1. K$_2$CaZnF$_6$ (potassium calcium zinc fluoride) (Fm$\bar{3}$m): hybrid DFT (HSE06) volume 15.4 Å³ per atom
2. ZrMnCoGe (F-43m): r2SCAN+rVV10 volume 13.4 Å³ per atom
3. Y$_2$Co$_3$Al intermetallic (R$\bar{3}$m): vdW-DF3-opt1 volume 15.4 Å³ per atom
4. Cr$_8$MgGa intermetallic (P$\bar{1}$): hybrid DFT (HSE06) volume 11.9 Å³ per atom
5. CuAu$_2$BiSe$_4$ (copper gold bismuth selenide) (I$\bar{4}$2m): SevenNet-0 (machine-learned potential) volume 26.8 Å³ per atom
6. Ta5W (P4/mmm): DFT (PBEsol) volume 17.3 Å³ per atom
7. YTiNO$_2$ (I2$_1$2$_1$2$_1$): r2SCAN+D3(BJ) volume 11.4 Å³ per atom
8. CaPt$_3$Si (calcium platinum silicide) (I4mm): PET-OMat-S (machine-learned potential) volume 18.1 Å³ per atom
9. Rb$_4$HCl$_2$Br (P2/m), uniaxial strain ∥ [100]: -1%: PET-OMAD-S (machine-learned potential) volume 34.8 Å³ per atom
10. Mg$_2$La$_2$Pd intermetallic (I4/mmm), under biaxial strain of -1.5% in the (001) plane: DFT (r2SCAN) volume 27.0 Å³ per atom
11. wurtzite CdSe (P63mc): DFT (PBEsol) volume 28.3 Å³ per atom; vs expt.: volume 28.05 Å³/atom (diffraction)
12. NaAsS$_2$ (C2/c): DFT-LDA volume 20.5 Å³ per atom; vs expt.: NaAsS2 (P21/c): volume 23.00 Å³/atom (diffraction)
13. NaK$_2$I$_3$ (sodium potassium iodide) (P$\bar{3}$m1): DFT (r2SCAN) volume 40.8 Å³ per atom
14. NbWSiP (Imm2): DFT (r2SCAN) volume 15.5 Å³ per atom
15. NiO (R-3m), -3% uniaxial strain along [1-100]: DFT (r2SCAN) volume 8.9 Å³ per atom; vs expt.: unstrained NiO (Fm-3m): volume 9.08 Å³/atom (diffraction)
16. CsK2Rb2F5 (C2/m), -1% uniaxial strain along [001]: r2SCAN+D3(BJ)-ATM volume 21.5 Å³ per atom
17. Ag$_5$Al intermetallic (P4/mmm): PET-OMAD-S (machine-learned potential) volume 16.4 Å³ per atom
18. vacancy-ordered double perovskite Rb2TiCl6 (Fm-3m): DFT (PBEsol) volume 27.0 Å³ per atom; vs expt.: volume 27.13 Å³/atom (diffraction)
19. Ta2RhRu (P4/mmm): DFT-LDA volume 15.2 Å³ per atom
20. NbMo$_5$PtAg intermetallic (Pmm2): DFT (PBEsol) volume 15.6 Å³ per atom
21. BeZn$_3$Se$_4$ (beryllium zinc selenide) (I$\bar{4}$2m): PET-OMat-S+D3(BJ) (machine-learned potential) volume 21.0 Å³ per atom
22. Ru2NiAl3 (P4/mmm): DFT (PBEsol) volume 12.8 Å³ per atom
23. RuWO$_5$ (ruthenium tungsten oxide) (I4mm): PET-OMat-S (machine-learned potential) volume 17.5 Å³ per atom
24. 3R-NbS$_2$: vdW-DF3-opt2 volume 19.1 Å³ per atom
25. N$_3$SO$_2$F (Cc): rVV10 (remark: doubtful: two programs disagree under rVV10) volume 14.0 Å³ per atom
26. SnGe3Si2N8 (R3m): PET-OMat-S (machine-learned potential) volume 10.2 Å³ per atom
27. Ir$_2$SnPb$_3$ intermetallic (Pn$\bar{3}$m): r2SCAN+SOC volume 23.5 Å³ per atom
28. Mg$_3$Te$_2$S (Cc): PET-MAD-S 1.6 (machine-learned potential) volume 29.5 Å³ per atom
29. NiIn$_2$ intermetallic (Fm$\bar{3}$m), under biaxial strain of +1% in the (001) plane: DFT (PBEsol) volume 19.4 Å³ per atom
30. SrScCuTe$_3$ (strontium scandium copper telluride) (Cmcm): DFT (r2SCAN) volume 28.1 Å³ per atom
31. BaMgPF (P4/nmm): PET-OMAD-S+D3(BJ) (machine-learned potential) volume 20.8 Å³ per atom
32. Si2S3O (C2), +3% biaxial strain in the (010) plane: hybrid DFT (HSE06) volume 21.9 Å³ per atom